Calculated properties

Formula & Space group & Method & Remark & Result & experimental value \\
\hline
rock-salt MnTe & - & GGA-PBE & not the ground state; doubtful & Drude plasma energy (mean over directions) 5.011 eV & - \\
In & R$\bar{3}$m, no. 166 & LDA & - & Drude plasma energy (mean over directions) 10.87 eV; Drude plasma energy (in the basal plane) 10.66 eV; Drude plasma energy (along c) 11.29 eV; resistivity times mean free path, ρλ (mean over directions) 6.946 10⁻¹⁶ Ω m²; resistivity times mean free path, ρλ (in the basal plane) 7.263 10⁻¹⁶ Ω m² & In (I4/mmm): plasma energy 10.9 eV (unrestricted Drude plus two-Lorentz fit) \\